1. Cu1 Ir1 Ni1 in I4mm, at 10 gigapascals: PBEsol (remark: without LO-TO splitting) highest-frequency Γ mode without LO–TO splitting 289 1/cm
2. Hg1 Pb3 S1 Te3 in Pm: PET-OMAD-S (machine-learned potential) ω_max(Γ) of the simulation cell 208.7 1/cm
3. RbHgBiCl6 in P312: PBEsol CBM effective mass 1.01 m_e
4. SbInO3 in Pnma: HLE16 CBM effective mass 0.92 m_e
5. CoNiAgIr in Pmm2: PBEsol net spin moment 0.65 μ_B/atom
6. Ba2 Pb1 Se4 Sr1 in P2/m: LDA lowest optical phonon frequency at Γ (imaginary shown as negative) 47.42 1/cm
7. Mg1 Nb2 Ni3 in P4/mmm, (001) in-plane biaxial strain of -0.8%: HSE06 mean atomic volume 13.7 Å^3/atom
8. Ca2 Cd3 Se6 Sr1 in C2: r²SCAN crystallographic density D_x 5.335 g/cm^3, mean NN distance 2.835 Å, lattice parameter along the a axis 7.128 Å, unit-cell edge length b 12.60 Å, length of lattice vector c 7.154 Å, β (conventional cell) 108.5 deg
9. Cl1 Cs1 I4 Rb4 in Immm: r²SCAN+D3(BJ)-ATM E_form -1.98 eV/atom
10. Na2 Rb1 Se4 Ta1 in I4̄2m: MACE-MPA-0 (machine-learned potential) mean atomic volume 33.0 Å^3/atom
11. lead(IV) sulfide in Pa3̄: HSE06 E_form -0.32 eV/atom
12. Ba1 Ir1 O6 Si1 in P312, -2% strain applied along the [112̄0] axis: HSE06 maximum spin magnetic moment on a single atom 1.352 μB, strain-induced change in total energy 2.973 meV per atom, uniaxial stress σ (positive in tension) -3.409 GPa
13. Cu2Bi2O2SSe in P4mm, +1.2% uniaxial strain along [001]: DSH calculated energy gap 1.45 eV; vs measured: unstrained BiCuOS0.5Se0.5 (alloy, P4/nmm): band gap = 0.89 eV (infrared diffuse reflectance)
14. Ba1 Cl4 Cs2 in I4/mmm: PBEsol calculated energy gap 4.64 eV
15. Fe2 Ni1 in Cmmm: MACE-MPA-0 (machine-learned potential) lowest optical phonon frequency at Γ (imaginary shown as negative) 137.9 1/cm
16. Cd1 Pb1 Se2 Te2 Zn2 in Cm: PBEsol lowest optical phonon frequency at Γ (imaginary shown as negative) 26.26 1/cm
17. Ag4CuAu3As4 in I-42m: PBEsol E_form 0.13 eV/atom
18. Ru2AlGa in P4/mmm: HSE06 E_form -0.63 eV/atom
19. Ba1 Cu1 Ge1 in P6₃/mmc: PET-MAD-S 1.6 (machine-learned potential) (remark: without LO-TO splitting) highest-frequency Γ mode without LO–TO splitting 175 1/cm
20. Ge5S4Se in R-3m: PBEsol bulk modulus K 71 GPa
21. Ga1 Pd2 Zr1 in P6₃/mmc: r²SCAN+D3(BJ)-ATM mean atomic volume 16.9 Å^3/atom
22. Al4 In1 P5 in R3m, at 4.5 gigapascals: r²SCAN mean atomic volume 20.5 Å^3/atom
23. In4 S1 Se5 in Pm: PBEsol (remark: doubtful) static dielectric constant 19.9
24. Cu1 Ga2 Pd1 in P4/mmm: PBEsol bulk modulus K 139 GPa
25. Ir3 W2 Zn1 in P4/mmm: PBEsol (remark: without LO-TO splitting) highest-frequency Γ mode without LO–TO splitting 225 1/cm
26. As1 Ru1 Sb1 in P2₁/c: r²SCAN electronic DOS in a window of about ±0.4 eV centered on the Fermi energy 0.659 states/eV per atom, G_Hill 44.30 GPa, aggregate Young's modulus Y (VRH) 119.2 GPa, Voigt-Reuss-Hill Poisson ratio ν_VRH 0.345, longitudinal acoustic velocity (polycrystalline average) 4.750 km s⁻¹, transverse acoustic velocity v_T in polycrystalline form 2.311 km s⁻¹
27. MgZn3O4 in Cmmm, -1.2% uniaxial strain along [100]: rigid-ion Morse (force field) mean atomic volume 9.1 Å^3/atom
28. Co4AlGa2Ge in Pmmm: r²SCAN electronic DOS in a window of about ±0.4 eV centered on the Fermi energy 0.416 states/eV per atom, spin polarization near E_F 26.29 %, ω_max(Γ) of the simulation cell 356.0 1/cm, maximum spin magnetic moment on a single atom 0.695 μB
29. LaYO4 in Cm: BLYP (remark: doubtful) CBM effective mass 1.61 m_e
30. Ge2 Sc1 Zr3 in P4̄m2: PBEsol calculated energy gap 0.00 eV
31. Ca2 Pd3 Sb1 in R3̄m: r²SCAN phonon-limited basal-plane resistivity at 300 K 23.50 micro-ohm cm, phonon-limited resistivity along the c axis at 300 K 10.39 micro-ohm cm, e-ph coupling constant 0.298, 300 K electron mean free path 10.02 nm
32. InBSb2 in P-4m2, -2% uniaxial strain along [100]: HSE06 calculated energy gap 0.00 eV